Calculated properties

La2BaS4 in I-42d, No. 122
functional: HSE06, on the structure from r²SCAN+rVV10
HSE06 electronic dielectric constant: 6.27

HgRaTeS in Cmc21, No. 36
functional: derived from G0W0 from r²SCAN (with r²SCAN's spin-orbit coupling added)
calculated absolute difference between the G0W0+SOC band gap and 1.7 eV: 0.06 eV

TaNbO5 in I4/mmm
functional: r²SCAN with independent particles and HSE06's gap, at 589 nm
double refraction at 589 nm (if that is longer than the direct-gap wavelength): 0.016
n at 589 nm (for ħω < direct E_g): 2.16

AuRb2P in Cmcm, No. 63
functional: r²SCAN+rVV10
static k value: 10.8

Sn3NiSr in I4mm, No. 107
functional: r2SCAN meta-GGA
planar-surface α_s: 39 %
−ε′/ε″ (633 nm): 0.09
reflectivity at 633 nm: 60 %
visible light transmittance of a film 10 nm thick: 19 %

HfPr3Sb5 in P63/mcm, No. 193
functional: r²SCAN+rVV10
crystal density: 8.07 g/cm3
energy relative to the most stable decomposition products: 13 meV atom⁻¹
Fermi-level density of states: 0.36 per eV per atom

rhombohedral GeSe in R3m
functional: r²SCAN, of the electrons alone, at long wavelengths
Δn: 0.266
optical refractive index: 4.986
observed: GeSe (Pnma): refractive index 4.25 (at 589 nm)

NbSm3O7 in C2221, No. 20
functional: r²SCAN, of the electrons alone, at long wavelengths
optical refractive index: 2.119
Δn: 0.045

LiSrSb in F-43m
functional: DFT-LDA
ΔE_f: -0.84 eV atom⁻¹

V5BeB3P3 in P3m1
functional: a learned potential, on a structure that the potential relaxed and DFT didn't
volume after relaxation with a machine-learning interatomic potential instead of DFT: 10.63 Å^3/atom
E_f (MLIP energy and geometry, not DFT-relaxed): -0.725 eV atom⁻¹
MLIP energy above competing phases (MLIP-relaxed structure, no DFT relaxation): 43 meV atom⁻¹

NHF6 in P3m1, No. 156
functional: the Bethe-Salpeter equation for an X-ray absorption spectrum (on r²SCAN's bands)
σ_abs at the first N K-edge XAS peak (BSE): 30.526 Mb

MnNi4O5 in R-3m, No. 166
functional: r²SCAN+U
calculated minimum vertical gap between the valence and conduction bands: 2.88 eV

Na2BaZn in P4mm
functional: DFT (PBEsol)
crystal density: 3.03 g/cm3
Fermi-level density of states: 0.31 per eV per atom

strontium dialuminate (SrAl4O7) in C2/c, No. 15
functional: DD-r²SCANH with spin-orbit coupling
DD-r2SCANH minimum direct gap minus fundamental gap: 0.00 eV

TiTc2Sb in Fm-3m, element: Sb
functional: PBEsol, harmonic
lowest Γ-point optical phonon frequency (PBEsol, negative if imaginary): 208 1/cm
ω_max(Γ) (PBEsol, no NAC): 219 1/cm
PBEsol frequency of the softest cell-doubling mode (negative values denote imaginary modes): 106 1/cm
largest imaginary phonon frequency from PBEsol (shown as negative, 0 if none): 0 1/cm
upper edge of the PBEsol phonon spectrum: 267 1/cm
PBEsol mean phonon frequency ⟨ω⟩: 191 1/cm

RbCaSb in P4/nmm
functional: r2SCAN meta-GGA
electron effective mass for density of states calculations: 0.94 m₀
electron effective mass in the lightest direction: 0.44 m₀
maximum directional electron effective mass: 0.68 m₀
energy separation to the next conduction band at the CBM: 0.54 eV
valence-band DOS effective mass: 11.77 m₀
hole effective mass in the lightest direction: 2.16 m₀

ordered Sn0.5Ge0.5O2 in I-4, No. 82
functional: r2SCAN meta-GGA
CBM effective mass: 0.52 m₀

InCdNi3S2 in R-3m, No. 166, pair: Cd In
functional: a learned potential
energy change ΔE for the most favourable interchange of two atoms with a machine-learned force field: 0.01 eV
energy above this structure of the most favorable alternative small-cell ordering from a machine-learned interatomic potential: -4 meV atom⁻¹

YbMgBi2 in P4/nmm
functional: r2SCAN meta-GGA
volume per atom: 29.1 Å^3/atom

TlHg3 in Pm-3m, No. 221
functional: r2SCAN meta-GGA
total magnetic moment per atom: 0.00 Bohr magnetons per atom

AuLiI4 in P21/c, No. 14
functional: r²SCAN+D4
crystal density: 5.80 g/cm3
energy relative to the most stable decomposition products: -10 meV atom⁻¹

Ba2As in P-3m1
functional: r2SCAN meta-GGA
volume per atom: 54.1 Å^3/atom
observed: Ba2As (I4/mmm): volume 38.07 Å³/atom (diffraction)

Mo2FeS4 in C2/c, No. 15
functional: r²SCAN, averaged at 300 K
average hole effective mass: 1.58 m₀

TlLaCdSe3 in R3m
functional: r2SCAN meta-GGA
total magnetic moment per atom: 0.00 Bohr magnetons per atom

Bi2Mg2Ba in P-3m1, No. 164, temperature: 300, bands: hse06, carriers: electrons, doping: 19
functional: phonons at Γ and the response to a field (r²SCAN)
total (electronic + ionic) dielectric constant passed to AMSET: 16.4
effective energy of the polar optical phonons: 18 meV

NaAgF4 in I4/mcm
functional: HSE06 hybrid DFT
calculated energy gap: 3.45 eV

mercurous molybdate (Hg2MoO4) in P2/c, No. 13
functional: r2SCAN meta-GGA
ΔE_f: -1.35 eV atom⁻¹

KBaCu2P2 in P-3m1
functional: PBEsol with the coupling to phonons
Sommerfeld constant γ: 3.89 mJ/(mol K²)

Tl2Rb2GeO4 in P21/c, No. 14
functional: r²SCAN+rVV10
pressure coefficient of the mean refractive index: 42.25 10⁻³ per GPa
largest Brillouin scattering figure of merit n⁷p²/ρv: 611.7 10⁻⁹ m² s/kg

stannous sulfate (SnSO4) in Pnma, No. 62
functional: r2SCAN meta-GGA
crystal density: 3.99 g/cm3
energy relative to the most stable decomposition products: 45 meV atom⁻¹
atomization energy per atom: 4.39 eV atom⁻¹
observed: density 4.15 g/cm³ (orthorhombic, 298 K)

RaLiP in P63/mmc, No. 194
functional: r2SCAN meta-GGA
Fröhlich α_e: 0.98
Fröhlich polaron binding energy for electrons: 28.5 meV
optical dielectric constant entering the Fröhlich polaron model: 7.54
static dielectric constant ε_0 in the Fröhlich polaron model: 24.2
⟨ħω_LO⟩: 29 meV

Zr3Mo2Ga3B in P63/mcm
functional: a learned potential, quasi-harmonic to first order, on a structure that the potential relaxed and DFT didn't
coefficient of linear thermal expansion parallel to c at 300 K (machine learning force field): 5.0 ×10⁻⁶ K⁻¹